Within rev-vdW-DF2, ordered Ge0.5Si0.5O2 [Cmmm, #65] is found to have a mean atomic volume of 8.8 Å³ per atom. C1 N3 Ti4 [R-3m, #166] (-4.5% biaxial strain in the (0001) plane) was studied in GGA-PBE, where its mean atomic volume equals 9.1 Å³ per atom. rock-salt TiN [Fm-3m] was studied in DFT-LDA, where its mean atomic volume equals 9.1 Å³ per atom. Measurements on it find a volume of 9.51 Å³/atom (diffraction). Gd1 O9 Ta3 [P21/m, #11] was studied in PBE+U, where its mean atomic volume equals 12.9 Å³ per atom.